Simulation summary

Crystal  Symmetry  experimental value  Method  Remark  Result
AcAlO3  Pm-3m  -  DFT-HSE06  -  computed smallest direct band-gap energy Eg,dir 5.60 eV; ρ 8.79 g cm⁻³; energy relative to competing phases -96 meV/atom
KBeAs  P6_3/mmc  -  DFT-HSE06  -  computed smallest direct band-gap energy Eg,dir 1.83 eV
CsInO  R3m  -  DFT-HSE06  -  computed smallest direct band-gap energy Eg,dir 2.09 eV
Li5AuN2  P6/mmm  -  DFT-HSE06  -  computed smallest direct band-gap energy Eg,dir 1.67 eV
Br  Cmcm  -  rev-vdW-DF2  -  computed smallest direct band-gap energy Eg,dir 1.36 eV
Ca2ZnN2  I4/mmm  smallest direct gap 1.9 eV (crystalline Ca2ZnN2, powder)  DFT-HSE06  -  computed smallest direct band-gap energy Eg,dir 1.97 eV
Ba3LaP3  R3c  -  DFT-HSE06  -  computed smallest direct band-gap energy Eg,dir 1.54 eV
K16Si7O12  P-43n  -  DFT-HSE06  -  computed smallest direct band-gap energy Eg,dir 3.55 eV
Bi3O2SI3  P4mm  -  DFT-HSE06  -  computed smallest direct band-gap energy Eg,dir 1.33 eV
Ir2S3  R-3c  -  DFT-HSE06  -  computed smallest direct band-gap energy Eg,dir 2.18 eV
YInP2Se6  P2_1  -  DFT-HSE06  -  computed smallest direct band-gap energy Eg,dir 1.84 eV
AsSBr  Ama2  -  HSE06+D3  -  computed smallest direct band-gap energy Eg,dir 2.78 eV; ρ 3.57 g cm⁻³; energy relative to competing phases 68 meV/atom
TaOCl3  Immm  -  DFT-HSE06  -  computed smallest direct band-gap energy Eg,dir 4.21 eV
BaPdO2  Cmcm  -  DFT-HSE06  -  computed smallest direct band-gap energy Eg,dir 2.49 eV
ZrSiS4  C2/m  -  DFT-HSE06  -  computed smallest direct band-gap energy Eg,dir 1.99 eV
K2Hg3Se4  Pbcn  -  r2SCAN+rVV10  -  computed smallest direct band-gap energy Eg,dir 1.58 eV
KTaSe2  P63/mmc  -  DFT-HSE06  -  computed smallest direct band-gap energy Eg,dir 1.39 eV; ρ 7.00 g cm⁻³
Na2WO4  C2/c  -  PBE0  -  computed smallest direct band-gap energy Eg,dir 6.23 eV; ρ 5.43 g cm⁻³
Ca2BeI6  Cm  -  r2SCAN+rVV10  -  computed smallest direct band-gap energy Eg,dir 3.34 eV
DySBr  Pmmn  -  DFT-HSE06  4f levels left out  computed smallest direct band-gap energy Eg,dir 3.78 eV
MoOF4  P21  -  DFT-HSE06  -  computed smallest direct band-gap energy Eg,dir 5.63 eV
Y(CO3)Cl  P-6m2  -  DFT-r2SCAN  -  computed smallest direct band-gap energy Eg,dir 5.26 eV
RbGeCl3  R3m  RbGeCl3 (P21/m): optical gap 3.9 eV (powder, UV-visible absorption edge)  DFT-HSE06  -  computed smallest direct band-gap energy Eg,dir 3.26 eV; ρ 2.55 g cm⁻³
tetragonal Cu2HgI4  -  density 6.116 g/cm³ (tetragonal (red)); Cu2HgI4 (I-42m): band gap 1.96 eV (film, optical measurement)  DFT-HSE06  -  computed smallest direct band-gap energy Eg,dir 1.95 eV; ρ 5.77 g cm⁻³; energy relative to competing phases -1 meV/atom
PdGeSe  P2_13  -  DFT-HSE06  -  computed smallest direct band-gap energy Eg,dir 0.65 eV
Pb2PoTe  P4/mmm  -  DFT-HSE06  -  computed smallest direct band-gap energy Eg,dir 0.65 eV
KGaH4  Pnma  -  DFT-HSE06  -  computed smallest direct band-gap energy Eg,dir 6.37 eV
CsS2O4  P2_1/c  -  DFT-HSE06  -  computed smallest direct band-gap energy Eg,dir 3.80 eV
TlBH4  P63mc  -  DFT-HSE06  -  computed smallest direct band-gap energy Eg,dir 4.31 eV
TlSnF5  P4/m  -  DFT-HSE06  -  computed smallest direct band-gap energy Eg,dir 5.63 eV
NaF3  Pnnm  -  DFT-HSE06  -  computed smallest direct band-gap energy Eg,dir 4.56 eV
PbAl2Te4  I422  -  DFT-HSE06  -  computed smallest direct band-gap energy Eg,dir 1.56 eV